In the lab, SnCdNa2 (P63/mmc) shows a volume of 27.25 Å³/atom (diffraction). With DFT (PBEsol), we obtain for SnCdNa2 (space group P6_3/mmc) an average volume per atom of 27 Å³/atom.
In experiments on TiAl (P4/mmm), the density is 3.91 g/cm³. Calculations on TiAl (space group P-6m2) with DFT (PBE) yield a lattice parameter a of 2.879 Å, a lattice parameter c of 4.645 Å, a crystal density of 3.727 g cm⁻³, an average nearest-neighbor distance of 2.856 Å, a minimum first-shell coordination distance d_min of Al of 2.856 Å and a distance from aluminum to the furthest atom in its first coordination sphere of 2.879 Å.